Calculations on Ni2Ga2Sn (#164) with DFT-HSE06 (remark: without LO-TO splitting) yield a highest zone-center phonon frequency of 257 cm⁻¹. Calculations on K2TlI3 (Immm) with DFT-PBEsol yield a calculated band gap of 3.16 eV. With DFT (LDA), we obtain for Zr6Zn2AlIn3 (#107) (remark: doubtful: it includes the strain energy of another functional's geometry) a formation energy of -0.35 eV per atom. Calculations on Ba4MgSe5 (#166) with DFT-HSE06 yield a calculated smallest direct gap of 2.974 eV. Calculations on Zr6CdGa (#200) with DFT (LDA) yield a density of states within about 0.2 eV of the Fermi level of 0.607 states/eV per atom. With SevenNet-l3i5 (machine-learned potential), we obtain for Co3Si (#221) (+0.75% biaxial strain in the (111) plane) an energy relative to the unstrained cell of 1.379 meV/atom and a mean in-plane stress, positive in tension of 2.748 GPa. Calculations on alpha-LiIO3 with DFT-PBEsol yield a volume of 12.8 Å³ per atom. In the lab, it shows a volume of 13.44 Å³/atom (diffraction). With DFT (LDA), we obtain for FeIr3 (P2/m) a density of states within about 0.4 eV of the Fermi level of 1.066 states/eV per atom and a largest spin moment on one atom of 2.602 μB. With DFT-r2SCAN, we obtain for CoCuAl2 (#67) a density of states within about 0.2 eV of the Fermi level of 0.104 states/eV per atom. With DFT-r2SCAN, we obtain for CsRb3K2As2 (#156) (-2% uniaxial strain along [0001]) a calculated band gap of 0.35 eV. Calculations on Cd4S2SeTe (#121) with DFT-PBEsol (remark: doubtful) yield a mean electronic relative permittivity of 7.743 and a long-wavelength refractive index (mean over directions) of 2.783. With DFT-PBEsol, we obtain for ZnLa2N2 (#139) a resistivity at 300 K of 33.8 μΩ cm. With rVV10, we obtain for CrGa2Te4 (#164) a lowest optical phonon at the zone centre (negative if imaginary) of 24.20 cm⁻¹. With DFT-HSE06, we obtain for Au9InSb2 (#164) (remark: doubtful) a density of states within about 0.4 eV of the Fermi level of 0.270 states/eV per atom. Calculations on τ-MnAl (P4/mmm) (-2.4% biaxial strain in the (110) plane, other dimensions held) with r2SCAN+SOC yield a calculated band gap of 0.00 eV. With DFT (LDA), we obtain for WC-type NbN (+3.6% shear strain between [11-20] and [0001]) a lowest optical phonon at the zone centre (negative if imaginary) of 495.2 cm⁻¹.